Computed values

SiH4 [P213] / r²SCAN+D3 / net magnetic moment μ: 0.00 μ_B/atom
BaNb2O6 [Amm2] / DFT (r2SCAN) / calculated band gap: 2.66 eV; vs experiment: BaNb2O6 (C2221): band gap 3.84 eV (powder, diffuse reflectance)
PtS [P4_2/m] / r²SCAN+rVV10 / net magnetic moment μ: 0.00 μ_B/atom
Ca2CuO2Cl2 [I4/mmm] / r²SCAN+rVV10 / calculated minimum direct energy gap: 1.26 eV
high-pressure hexagonal Li2CO3 / PBE0 / calculated minimum direct energy gap: 7.19 eV / crystal density: 2.53 g/cm^3 / formation energy with respect to competing phases: 70 meV/atom; vs experiment: Li2CO3 (C2/c): optical gap 7.5 eV (roughly, between 7.1 and 7.6 eV by the onset's assumed shape, at 295 K, by reflection electron energy loss spectroscopy); Li2CO3 (zabuyelite, C2/c): density 2.1 g/cm³
Mg(H5O2)F3·4H2O [P-1] / r²SCAN+D3 / crystal density: 1.74 g/cm^3
Cs3FeO3 [C2/m] / r²SCAN+U / E_f: -1.57 eV per atom
ZrNBr [R-3m] / r²SCAN+rVV10 / average volume per atom: 18.7 Å3/atom; vs experiment: ZrNBr (Pmmn): volume 21.37 Å³/atom (diffraction)